- Ta₂Nb₂C₃ (C2/m): r²SCAN formation energy -0.69 eV atom⁻¹
- Rb2Mn3O4 (C2/c): Boltzmann equation in the hybrid HSE06 (remark: without scattering by spins) HSE06 Boltzmann-transport lattice thermal conductivity anisotropy (highest/lowest direction) at 300 K 1.77, smallest principal value of the HSE06 BTE lattice thermal conductivity tensor at 300 K 1.16 W/m·K, directionally averaged HSE06 κL at 300 K 1.58 W/m·K
- titanium(III) oxyfluoride (P4/mmm): r²SCAN+D4 (remark: the magnetic order is undecided) maximum local magnetic moment 0.21 μ_B, magnetic polarization J 0.00 T, modulus of the electron spin polarization P(EF) 0.00 %, E(lowest non-FM order) − E(FM) -2 meV per magnetic atom
- Ag₆(TeO₆)(O₂) (R3̄): r²SCAN bulk modulus K 46 GPa
- MgNiIr (Imma), pair: Ir Ni: a learned potential, in random cells that it relaxed and DFT didn't chemical ordering energy from an ML potential on its own optimized structures, without DFT reoptimization 15 meV/atom
- double perovskite yttrium nickel manganite: r²SCAN calculated energy gap 1.90 eV [observed: optical gap 1.68 eV (assuming direct allowed transitions, at an unstated temperature, from a Tauc plot of absorption, on a polycrystal with some impurity phases)]
- Ba2SiTe4 (P21/m): r²SCAN+rVV10 D_calc 5.20 g cm⁻³, ΔE vs. competing phases 3 meV/atom, cohesive energy Ec 4.04 eV atom⁻¹ [observed: density 5.22 g/cm³ (monoclinic)]
- ZnGa₂GeN₄ (I4̄2m): PBEsol, with HSE06's band energies n-type weighted mobility μn(md*/m0)^(3/2) 150 cm²/Vs, electron mobility μe in the [001] direction 1600 cm²/Vs
- m-tantalum trisulphide, start: PBEsol: G₀W₀@PBEsol G0W0 quasiparticle weight at the Fermi level (PBEsol starting point) 0.662, band narrowing at EF from PBEsol to G0W0 -22 %, occupied quasiparticle bandwidth from one-shot GW on PBEsol 7.89 eV
- MgCdSi₂P₄ (I4̄): an optimally tuned hybrid with spin-orbit coupling calculated energy gap 2.26 eV
- Sr₃MgZn₃ (Cmcm): r²SCAN calculated energy gap 0.00 eV
- Mn₁₂Fe₁₇ (I4̄3m): r²SCAN+DMFT at 600 K with a fixed double counting, paramagnetic, with an assumed rate for phonons electrical resistivity at 600 K from dynamical mean-field theory 103 μΩ cm, thermopower at 600 K from DMFT -10.4 uV/K
- La₂Rh₂Ge (C2/c): phonons alone in r²SCAN, at 300 K r2SCAN electron mean free path at 300 K, including any spin-orbit correction 1.3 nm, phonon contribution to the electrical resistivity at 300 K at the r2SCAN level, with any spin-orbit coupling (SOC) correction included 202.49 μΩ cm
- Bi₂NiTcO₆ (C2/c): r²SCAN+U (remark: the magnetic order is undecided) maximum local magnetic moment 1.69 μ_B, magnetic polarization J 0.09 T, E(lowest non-FM order) − E(FM) -19 meV per magnetic atom
- Gd₄Mo₄O₁₁ (Pbam): r²SCAN+U formation energy -2.78 eV atom⁻¹
- Ca3MoO6 (R-3): HSE06 (remark: without LO-TO splitting) highest optical phonon frequency at Γ 801 cm^-1
- Ce₂Tc (I4/mmm): r²SCAN bulk modulus K 97 GPa
- SrIr2P2 (P3221): r²SCAN rigidity modulus 59 GPa, Young's modulus of elasticity 155 GPa
- La2Sc2O (P-3m1): r²SCAN volume 23.1 Å³ per atom
- Y2Ir5P2 (R-3m): r²SCAN D_calc 13.36 g cm⁻³, ΔE vs. competing phases 121 meV/atom, cohesive energy Ec 6.48 eV atom⁻¹, total DOS at the Fermi energy 0.41 per eV per atom
- Au₄Pb₃ (Cmcm), (114) surface: r²SCAN surface formation energy 0.55 J m-2
- Rb₂CdSnTe₄ (I4̄2m): r²SCAN rigidity modulus 10 GPa, Young's modulus of elasticity 26 GPa
- Tb₂RhIr (Fm3̄m): r²SCAN volume 19.9 Å³ per atom
- K2Ti4O9 (C2/m): r²SCAN lattice thermal conductivity along the a axis at 300 K from the Boltzmann transport equation with r2SCAN 1.20 W/m·K, lattice contribution to the thermal conductivity along b at 300 K (Boltzmann transport, r2SCAN meta-GGA) 4.17 W/m·K, κL along c at 300 K (r2SCAN-BTE) 2.22 W/m·K, phonon mean-free-path at a normalised accumulated thermal conductivity of 0.5 at 300 K (Peierls–Boltzmann equation, r²SCAN) 6.4 nm, Tr(κL)/3 of the isotopically pure material at 300 K (BTE, r2SCAN functional) 2.51 W/m·K, fractional four-phonon contribution to the inverse lifetime of heat-carrying phonons at 300 K from Boltzmann transport theory at the r2SCAN level 10.4 %
- NbPt₂ (Immm): PBEsol magnetic moment 0.00 μB per atom
- Y₂Ge (P6̄2m): r²SCAN formation energy -0.79 eV atom⁻¹
- ZrGe2 (Cmcm), gap: HSE06, wavelength: 365, period: 100, width: 30, height: 150: Meep, on PBEsol wire grid polarizer contrast ratio at 365 nm 38.0 dB, transmission of the wire grid at 365 nm 65 %
- Ho2CF2 (P-3m1): HSE06+D3 (remark: 4f levels left out) calculated energy gap 1.94 eV
- Pd3Pb2S2 (I213): r²SCAN+rVV10 ωp,a 1.85 eV, ωp,b 1.85 eV, ħω_p,c 1.85 eV, largest principal value of the plasma frequency tensor 1.85 eV
- Mg₃SeS₂ (P3̄m1), temperature: 300, grain: 20: HSE06 maximum directional lattice thermal conductivity κ_lat at T = 300 K (BTE with HSE06 force constants) 5.36 W/m·K, average isotopically pure lattice thermal conductivity at 300 K (BTE, HSE06) 5.27 W/m·K, four-phonon scattering rate normalized to the total rate for heat-carrying phonons at 300 K (BTE at the HSE06 level) 11.9 %, phonon MFP at 50% of cumulative κL at 300 K from the HSE06 Boltzmann transport equation 12.3 nm, HSE06 lattice thermal conductivity in the a direction at 300 K from the phonon BTE 5.36 W/m·K, lattice thermal conductivity κb at 300 K from HSE06 BTE calculations 5.36 W/m·K
- strontium dioxide (I4/mmm): DD-r²SCANH with spin-orbit coupling calculated energy gap 6.41 eV
- Ti₅Te₄ (I4/m): r²SCAN, with independent particles extinction coefficient k of the film at 193 nm 1.95, film refractive index at 193 nm 2.05